DFT results

At the r2SCAN+rVV10 level, Mg3Se2S (space group Cmc21) shows an average volume per atom of 24.8 Å³ per atom.

According to DFT (r2SCAN), the (116) face of Sc5Hf2Ta3Os10 (space group I4/mmm) has a surface energy γ of 3.08 J/m2.

According to DFT (r2SCAN), the (013) face of La2Si3 (space group Imm2) has a non-dissociative N2 adsorption energy with the r2SCAN functional of -1.04 eV.

At the DFT (r2SCAN) level, the (001) face of AlSb (space group P4_2/mnm) shows a surface energy γ of 0.53 J/m2.

According to r2SCAN+rVV10, antifluorite Rb2O (space group Fm-3m) has a compression modulus of 30 GPa.

At the G0W0 from r2SCAN (with r2SCAN's spin-orbit coupling added) level, ZnBe4Se4S (space group P2_1) shows a computed min. direct gap (G0W0, incl. SOC) of 4.95 eV and a computed Eg,dir − Eg (G0W0+SOC) of 0.23 eV.

According to DFT (r2SCAN), Zn4TiGe2SiN8 (space group P2_1) has an average volume per atom of 11.3 Å³ per atom.

According to DFT (r2SCAN), Ni5GaTe2 (space group I4/mmm) has an enthalpy of formation of -0.28 eV per atom.

At the r2SCAN+rVV10 level, KNaNd4Co4Si4 (space group P4mm) (remark: 4f moments left out) shows a magnetic moment per atom of 0.00 μ_B/atom.

According to DFT (r2SCAN), Ba8Hf8O23(O2) (space group Pmmm) has a computed bandgap energy of 3.86 eV.

At the r2SCAN+rVV10 level, CsBO2 (space group R-3c) shows a compression modulus of 31 GPa.

According to RPBE, the (010) face of La2PbBi (space group Cmcm) has a DFT-RPBE adsorption energy E_ads of N of -0.84 eV.

According to DFT (r2SCAN), ZrTaSi2AsS (space group P4/nmm) has a compression modulus of 145 GPa.

At the DFT (r2SCAN) level, V5W15Mo2SnBi (space group I4mm) shows an average volume per atom of 16.3 Å³ per atom.

At the an estimate of Ce³⁺'s light (PBEsol ΔSCF and a learned potential's force constants) level, Ba2Ca3Si2N6 (space group C2/m) shows an estimated Ce³⁺ Stokes shift of 0.32 eV and an estimated FWHM of each of the two Ce³⁺ emission bands at room temperature of 234 meV.

At the DFT (r2SCAN) level, the (121) surface of BeCoAlO4 (space group Pnma) (no spin) shows an ionization energy of 6.54 eV.